Simulation summary

Calculations on a sheet of vanadium diselenide (space group Cmce, No. 64) (1 layer thick) with LDA yield a density of states within about 0.2 eV of the Fermi level of 0.447 states/eV per atom, a spin polarisation near the Fermi level of -6.68 % and a largest spin moment on one atom of 0.902 μB. With TM, we obtain for Ag₂GaS₃ (space group Cc, No. 9) a density of states within about 0.4 eV of the Fermi level of 0.527 states/eV per atom. With r2SCAN+SOC, we obtain for SrCu₂As₂(100) (space group P4/nmm, No. 129) (thickness t = 4.2 Å) a calculated band gap of 0.00 eV. When bulk SrCu2As2 (I4/mmm) is measured, the band gap is 0 eV (metallic, no gap). Calculations on the (110) surface of Sr2Ta2O7 (space group C2/m) (5.6 Å film) with HSE06 yield an ionization energy of 7.40 eV. Calculations on NbMn₂S₆ (space group C2/m, No. 12) with HSE06+D3(BJ) yield a calculated band gap of 0.00 eV. Calculations on MgCd₃Se₃Te (space group P3m1, No. 156) with OFR2 yield a mean electron mass of 0.11 m_e. Calculations on Y₆Bi₂SbO₆ (space group Fmmm, No. 69) with MACE-MPA-0 (machine-learned potential) yield a highest zone-centre vibration of the computed cell of 558.0 cm⁻¹ and an energy of mixing from Y2BiO2 and Y2SbO2 in the I4/mmm structure of 2.757 meV/atom. Calculations on ZrRhNiIn (space group F-43m) with LDA yield a density of states within about 0.4 eV of the Fermi level of 0.792 states/eV per atom. With WC, we obtain for MnZn₂N₃(100) (space group Cmc2₁, No. 36) (thickness t = 4.7 Å) (remark: not the ground state; doubtful: it includes the strain energy of another functional's geometry) a surface energy of 1.37 J/m2. With r2SCAN+SOC, we obtain for MgYbGa₄(112̄0) (space group P6̄m2, No. 187) (thickness t = 10.9 Å) a work function of 4.11 eV. Calculations on substitutional P on the S site (P_S) (site 2 of 3) in MgHf₄S₈ (space group C2/m, No. 12) (substitution level 1/16) with OFR2 yield a density of states within about 0.4 eV of the Fermi level of 0.323 states/eV per atom. With r²SCAN, we obtain for PtSi₂ (space group Fm3̄m, No. 225) a lattice constant a of 5.767 Å. With r2SCAN+D3(BJ)-ATM, we obtain for a neutral In vacancy (V_In) (site 3 of 4) in In₄Ga₃AlAs₈ (space group Pm, No. 6) (32-atom supercell) a net spin moment of the cell of 0.926 μB and a largest spin moment on one atom of 0.304 μB. Calculations on Pb substituting for Ge in Co5Ge3 (space group P63/mcm) (1 in 12) with r²SCAN yield a density of states within about 0.4 eV of the Fermi level of 0.524 states/eV per atom, a spin polarisation near the Fermi level of -38.89 %, a net spin moment of the cell of 23.84 μB and a largest spin moment on one atom of 1.579 μB. With PBEsol, we obtain for a neutral O vacancy (V_O) (site 9 of 10) in Li₆CuB₄O₁₀ (space group P1, No. 1) (42-atom supercell) a mean outward shift of the defect site's first shell of neighbours of -0.647 Å and a largest shift of a host atom of 1.450 Å. With r²SCAN, we obtain for MgNi₅P₂ (space group Immm, No. 71) a lattice constant a of 3.443 Å, a lattice constant b of 6.379 Å, a lattice constant c of 8.798 Å, a density of 6.525 g/cm³, a mean distance to the nearest neighbour of 2.231 Å and a shortest distance between two atoms of 2.144 Å.